First-principles data

Task: estimate the r2SCAN+D3(BJ) result for the point defect Ag_{Sn} (10-fold site) in Pt2 Sn3 (P6₃/mmc, No. 194) (5.56% Ag).
Answer: electronic density of states near the Fermi level (within about 0.4 eV) 0.303 states/eV per atom

Q: What does PBEsol give for a (110)-oriented Hf3 Ni1 Ru2 surface (P4/mmm, No. 123) (6.8 Å film)?
A: The vacuum work function is 4.3 eV.

Task: estimate the AM05 result for the neutral point defect Vac_{Sc} in La1 P4 Sc1 Y2 (P2/m, No. 10) (32-atom cell).
Answer: electronic density of states near the Fermi level (within about 0.4 eV) 0.363 states/eV per atom

Q: What does HSE06 give for the point defect Ga_{B} (9-fold site) in B4 Hf1 Nb2 (Immm, No. 71) (1 in 20)?
A: The electronic density of states near the Fermi level (within about 0.4 eV) is 0.149 states/eV per atom.

Task: estimate the MS2 result for Ge2 Si1 Ta3 V3 (P6̄2m, No. 189).
Answer: electronic density of states near the Fermi level (within about 0.4 eV) 0.458 states/eV per atom, spin polarization near the Fermi level -14.37 % and maximum local spin moment 1.287 μB

Task: estimate the MACE-MPA-0 (machine-learned potential) result for the point defect Sn_{S} in As1 Cu3 S4 (I4̄2m, No. 121) (1 in 16).
Answer: substitutional energy 0.6 eV

Q: What does r2SCAN give for a (010)-oriented Ag1 Ca2 Ga1 N1 surface (P2₁/m, No. 11) (7.2 Å film)?
A: The electronic density of states near the Fermi level (within about 0.2 eV) is 0.330 states/eV per atom.

Q: What does mBEEF give for a (010)-oriented Br1 Cl2 Li1 Mg1 surface (P2₁/m, No. 11) (11.3 Å film)?
A: The E_vac − E_CBM is 2.1 eV.

Q: What does HSE06 give for Pt15 Sc8 Zn1 (C2, No. 5)?
A: The electronic density of states near the Fermi level (within about 0.4 eV) is 0.201 states/eV per atom.

Q: What does RS-DDH give for the point defect Mg_{Li} in LiO (lithium peroxide) (C2/m, No. 12) (1 in 24)?
A: The computed largest eigenvalue gap in the neighborhood of the Fermi level is 5.215 eV, the computed ε(lowest unoccupied) − ε(highest occupied) is 5.215 eV, the net spin magnetic moment per cell is 1 μB and the maximum local spin moment is 0.473 μB.
In experiments on undoped LiO (P63/mmc), the optical gap is 3.0 eV (powder, 295 K, UV/Vis diffuse reflectance).

Task: estimate the mBJ result for MgCN₂ (magnesium cyanamide) (R3̄m, No. 166).
Answer: computed energy band gap 5.2 eV

Q: What does PBEsol give for the (100) surface of Cu2AlBS4 (I-4) (12.7 Å film) (remark: doubtful: the cells may differ in a second way, such as a distortion that only some of them made, so their differences needn't come from the stated change)?
A: The ionization energy is 5.8 eV.

Task: estimate the r2SCAN result for the (110) surface of CsNa2Bi (Fm-3m) (5.7 Å film).
Answer: E_vac − E_CBM 1.7 eV

Q: What does WC give for the neutral point defect Vac_{S} (next to 3 La) in Ba1 La2 S4 (Cmcm, No. 63) (28-atom cell) (remark: doubtful: the moment doesn't fit the electron count, so bands are partly filled on this k-mesh)?
A: The net spin magnetic moment per cell is 1.109 μB and the maximum local spin moment is 0.264 μB.

Q: What does SevenNet-l3i5+D3(BJ) (machine-learned potential) give for a (010)-oriented F1 K1 Se2 Zr1 surface (P2₁/m, No. 11) (3.8 Å film)?
A: The surface energy per unit area is 0.5 J/m^2.

Q: What does r2SCAN give for the neutral point defect Nᵢ in Ba1 La1 N1 O1 (Pca2₁, No. 29) (32-atom cell, from the pure elements)?
A: The defect formation enthalpy ΔHf is 0.4 eV.